Calculated properties

DFT (PBE) gives orthorhombic ZrWC2 in No. 25 (-1% [001] uniaxial strain) a density of states within about 0.2 eV of the Fermi level of 0.761 states/eV per atom, a mean Fermi velocity of 2.906 10⁵ m/s, an energy relative to the unstrained cell of 1.397 meV/atom and a uniaxial stress, positive in tension of -3.834 GPa.
DFT (PBEsol) predicts that FePtNi2 in Pmma has a density of states within about 0.2 eV of the Fermi level of 0.796 states/eV per atom, a spin polarisation near the Fermi level of -56.09 %, a shear modulus (Hill average) of 101.3 GPa, a Young's modulus (Hill average) of 265.2 GPa, a largest spin moment on one atom of 2.976 μB and a Poisson's ratio (Hill average) of 0.309.
DFT (PBE) predicts that cubic GeTi in No. 221 has a density of states within about 0.2 eV of the Fermi level of 1.561 states/eV per atom and a mean Fermi velocity of 2.611 10⁵ m/s.
r²SCAN+D3(BJ) predicts that hexagonal ordered Sn0.5Ge0.5 in No. 186 has a density of states within about 0.2 eV of the Fermi level of 0.018 states/eV per atom.
DFT (LDA) gives TiVS3Se in P3m1 a density of states within about 0.2 eV of the Fermi level of 0.653 states/eV per atom, a largest spin moment on one atom of 0.004 μB and a spin polarisation near the Fermi level of -7.30 %.
DFT (r2SCAN) predicts that rhombohedral Ga2SbBr in No. 166 has a density of states within about 0.2 eV of the Fermi level of 0.426 states/eV per atom and a mean Fermi velocity of 6.420 10⁵ m/s.
SCAN predicts that orthorhombic SnHgSeTe in No. 25 (-1% [001] uniaxial strain) has a density of states within about 0.2 eV of the Fermi level of 0.208 states/eV per atom and a mean Fermi velocity of 7.254 10⁵ m/s.
DFT (r2SCAN) predicts that orthorhombic Ta2MoRu3Si3 in No. 38 (cell parameters taken from Zr2MoRu3Si3) (remark: doubtful: the average over energy may be far from the value at the Fermi level itself, and can even change the other way) has a density of states within about 0.2 eV of the Fermi level of 0.655 states/eV per atom.
RPBE predicts that orthorhombic ZrW2TiSi4 in No. 25 (at 4 GPa) has a density of states within about 0.2 eV of the Fermi level of 0.408 states/eV per atom.
DFT (PBE) gives TiW in Cmmm (+3% uniaxial strain along [010], other dimensions held) a density of states within about 0.2 eV of the Fermi level of 1.413 states/eV per atom, a mean Fermi velocity of 3.876 10⁵ m/s, an energy relative to the unstrained cell of 12.57 meV/atom and a uniaxial stress, positive in tension of 8.654 GPa.
DFT (PBE) predicts that rhombohedral RhAl in No. 166 has a density of states within about 0.2 eV of the Fermi level of 0.698 states/eV per atom and a mean Fermi velocity of 5.286 10⁵ m/s.
DFT (PBEsol) gives A15 Mo3Ga in No. 223 a density of states within about 0.2 eV of the Fermi level of 0.459 states/eV per atom.
DFT (r2SCAN) gives CdCoO2 in R-3m (remark: doubtful: the run may have ended in a false, metastable or unconverged electronic or spin state) a density of states within about 0.2 eV of the Fermi level of 0.996 states/eV per atom, a mean Fermi velocity of 0.811 10⁵ m/s and a spin polarisation near the Fermi level of -98.99 %.
DFT (PBEsol) gives orthorhombic ZrSnSe4 in No. 65 (at 4.5 GPa) a density of states within about 0.2 eV of the Fermi level of 0.168 states/eV per atom.
DFT (PBE) predicts that cubic RuGa in No. 221 (cell parameters taken from CoGa) has a density of states within about 0.2 eV of the Fermi level of 0.761 states/eV per atom, a mean Fermi velocity of 5.360 10⁵ m/s, a Drude plasma energy (mean over directions) of 8.172 eV and a resistivity times mean free path, ρλ (mean over directions) of 5.424 10⁻¹⁶ Ω m².
DFT (r2SCAN) predicts that Hf2V2CN3 in C2/m has a density of states within about 0.2 eV of the Fermi level of 0.493 states/eV per atom.
DFT (LDA) predicts that orthorhombic Cd2PbZnO4 in No. 38 (at 6 GPa) has a density of states within about 0.2 eV of the Fermi level of 0.100 states/eV per atom.
DFT (LDA) gives Mo in Im-3m a density of states within about 0.2 eV of the Fermi level of 0.621 states/eV per atom and a mean Fermi velocity of 8.178 10⁵ m/s.
AM05 gives orthorhombic NbTiSi4 in No. 38 a density of states within about 0.2 eV of the Fermi level of 0.418 states/eV per atom.
DFT (LDA) gives rhombohedral EuCd in No. 166 (remark: doubtful) a density of states within about 0.2 eV of the Fermi level of 1.603 states/eV per atom and a spin polarisation near the Fermi level of 44.04 %.
DFT (PBEsol) gives trigonal CoPd in No. 156 a density of states within about 0.2 eV of the Fermi level of 1.045 states/eV per atom, a spin polarisation near the Fermi level of -69.27 % and a largest spin moment on one atom of 2.039 μB. In experiments on Co0.5Pd0.5 (alloy, Fm-3m), the ordered moment is 1.97 μB (for Co, magnetic diffuse neutron scattering).
r²SCAN+rVV10 gives NbMoN2 in Imm2 (-1.5% biaxial strain in the (001) plane) a density of states within about 0.2 eV of the Fermi level of 0.361 states/eV per atom.
DFT (PBEsol) predicts that NiZnSe2 in R-3m (-1.6% biaxial strain in the (0001) plane) has a density of states within about 0.2 eV of the Fermi level of 0.545 states/eV per atom, a mean Fermi velocity of 5.522 10⁵ m/s, an energy relative to the unstrained cell of 3.687 meV/atom and a mean in-plane stress, positive in tension of -2.373 GPa.
DFT (PBEsol) gives cubic Ru2CoNi in No. 225 (at 6 GPa) a density of states within about 0.2 eV of the Fermi level of 1.408 states/eV per atom, a mean Fermi velocity of 2.972 10⁵ m/s, a spin polarisation near the Fermi level of -43.42 % and a largest spin moment on one atom of 1.414 μB.
DFT (LDA) gives cubic AgSn2 in No. 225 (remark: doubtful) a density of states within about 0.2 eV of the Fermi level of 0.531 states/eV per atom and a mean Fermi velocity of 10.35 10⁵ m/s.
WC predicts that orthorhombic HfTiN in No. 65 has a density of states within about 0.2 eV of the Fermi level of 0.464 states/eV per atom.
DFT (PBEsol) predicts that Co4Al3Si in R3 (+1.6% biaxial strain in the (0001) plane, other dimensions held) has a density of states within about 0.2 eV of the Fermi level of 0.857 states/eV per atom, a spin polarisation near the Fermi level of 1.62 % and a largest spin moment on one atom of 0.176 μB.
DFT (r2SCAN) gives cubic NdRh3C in No. 221 (biaxially strained by +1.5% in the (001) plane) (remark: doubtful) a density of states within about 0.2 eV of the Fermi level of 0.160 states/eV per atom.
DFT (r2SCAN) gives tetragonal Mo4N3 in No. 139 (at 4 GPa) a density of states within about 0.2 eV of the Fermi level of 0.898 states/eV per atom.
DFT (PBE) gives hexagonal AgCo3InBi in No. 187 (remark: doubtful) a density of states within about 0.2 eV of the Fermi level of 1.156 states/eV per atom.
DFT (PBE) predicts that monoclinic Fe6ZnSi in No. 10 has a density of states within about 0.2 eV of the Fermi level of 0.630 states/eV per atom, a spin polarisation near the Fermi level of -3.63 % and a largest spin moment on one atom of 2.482 μB.
DFT (r2SCAN) predicts that TiS in P63/mmc (+2.25% biaxial strain in the (0001) plane, other dimensions held) has a density of states within about 0.2 eV of the Fermi level of 0.743 states/eV per atom, a mean Fermi velocity of 2.675 10⁵ m/s, an energy relative to the unstrained cell of 13.60 meV/atom and a mean in-plane stress, positive in tension of 5.999 GPa.